* Ga3AlN4 (P3m1, No. 156), (11-20) face, 4.7 Å film: AM05 ionization potential 5.41 eV
* Mg3Zn5O8 (P3m1), neutral Zn-on-Mg antisite (site 2 of 3), 48-atom cell, from the pure elements: PBE+D3(BJ) (remark: doubtful: it includes the strain energy of another functional's geometry) formation energy E_f 2.31 eV
* Y3LuAl2O9 (P31m): PBEsol V/N 12.4 A^3/atom
* RbBi2 (Fd-3m, No. 227): PBE (remark: doubtful) density of states within about 0.4 eV of the Fermi energy 0.571 states/eV per atom
* GaSc5N6 (Pm), neutral Ga interstitial, 24-atom cell, from the pure elements: PBEsol formation energy E_f 4.12 eV
* TaNbP2 (Pmm2, No. 25), S_P (next to 2 Nb and 4 Ta), 25% S: WC (remark: doubtful: the average over energy may be far from the value at the Fermi level itself, and can even change the other way) density of states within about 0.4 eV of the Fermi energy 0.295 states/eV per atom
* K2Na2Pb2P3N (Fmm2, No. 42): PBE V/N 29.5 A^3/atom
* MnS2 (Pa-3, No. 205): LDA net magnetization 0.33 μB/atom
* HfZrTi2O8 (C222, No. 21): r2SCAN+rVV10 (remark: doubtful: it includes the strain energy of another functional's geometry) excess enthalpy over a mechanical mixture of I-4m2 HfTiO4 and I-4m2 ZrTiO4 0.780 meV per atom
* Si2GeN4 (P2_1/m, No. 11), S_N (site 4 of 4), 1 in 16: PBE cell spin magnetic moment 0.999 Bohr magnetons, largest atomic spin magnetic moment 0.086 Bohr magnetons
* Cd2Zn2SeTe3 (R3m): Stillinger-Weber (force field) bulk modulus K 50 GPa
* L10 FeNi (P4/mmm, No. 123), (110) face, 7.0 Å film: AM05 net magnetization 1.70 μB/atom
* LuNi2B2C (I4/mmm, No. 139), (100) face, 3.4 Å film: PBE electron work function 4.42 eV
* rutile HfO2 (P42/mnm), (001) surface, 8.1 Å film: LDA ionization potential 5.57 eV
* MnSTe (Pca2_1, No. 29): PBE density of states within about 0.4 eV of the Fermi energy 0.681 states/eV per atom, spin polarisation of the electronic states near the Fermi level -67.11 %, largest atomic spin magnetic moment 1.459 Bohr magnetons
* CuSe2 (Pa-3, No. 205): LDA V/N 18.2 A^3/atom; vs lab value: CuSe2 (Pnnm): volume = 19.43 Å³/atom (diffraction)
* LaYNb2O8 (C2, No. 5), N_O (site 4 of 4), 1 in 16: RPBE cell spin magnetic moment 1 Bohr magnetons, largest atomic spin magnetic moment 0.529 Bohr magnetons
* Ni2TlS2 (I4/mmm, No. 139), (101) face, 3.6 Å film: r²SCAN electron work function 4.63 eV
* CaZn2Ge2 (P4/nmm, No. 129), (100) face, 4.2 Å film: LDA (remark: doubtful: it includes the strain energy of another functional's geometry) surface energy γ 0.91 J m⁻²
* Rb2NiO2 (I4/mmm): PBE+U largest atomic spin magnetic moment 1.522 Bohr magnetons
* AgCuO (Cmme, No. 67): PBE unit-cell parameter a 6.064 angstrom, lattice constant b 7.429 angstrom, c 4.219 angstrom
* CuRh2Se4 (Fd-3m, No. 227): PBE (remark: doubtful) density of states within about 0.4 eV of the Fermi energy 0.466 states/eV per atom
* Co2NiSi6 (Immm, No. 71), (100) face, 5.6 Å film: SevenNet-l3i5 (machine-learned potential) surface energy γ 1.53 J m⁻²
* TiTa (Cmmm, No. 65), (100) face, 6.5 Å film: PBE electron work function 3.54 eV
* quartz-type GeO2, (0001) face, 9.5 Å film: PBEsol calculated minimum direct band gap 3.606 eV; vs lab value: bulk GeO2 (hexagonal, quartz type, P3121): band gap = 6.6 eV
* wurtzite AlAs (P6_3mc, No. 186), (11-20) face, 10.0 Å film: PBEsol mean nearest-neighbor separation 2.437 angstrom, extent of the slab's atomic coordinates along the surface normal 8.428 angstrom, shortest interatomic distance 2.405 angstrom
* MgZn4S5, (11-20) film, about 8 Å thick (on the ordered crystal's own axes), with Te for the outermost S: PBE+D3(BJ) electron affinity 3.33 eV
* CoPtGeSi (Pmc2_1, No. 26), (010) face, 12.1 Å film: PBEsol density of states within about 0.2 eV of the Fermi energy 0.351 states/eV per atom
* Sc4SSe3Te2, sheet: PBEsol calculated largest spacing between adjacent energy levels near the Fermi level 0.426 eV, calculated ε(lowest unoccupied) − ε(highest occupied) 0.426 eV
* V2TaMoC4 (C2/m): PBEsol density of states within about 0.2 eV of the Fermi energy 0.454 states/eV per atom, G_H 208.6 GPa, Young's modulus E in the Hill approximation 516.9 GPa, ν_H 0.239, speed of sound (longitudinal, polycrystalline) 8.154 km s⁻¹, shear sound speed (polycrystalline) 4.775 km s⁻¹
* wurtzite InP: MACE-MPA-0 (machine-learned potential) V/N 26.7 A^3/atom; vs lab value: InP (F-43m): volume = 25.03 Å³/atom (diffraction)
* La2YS3 (Immm, No. 71): revTPSS calculated VBM–CBM gap 0.00 eV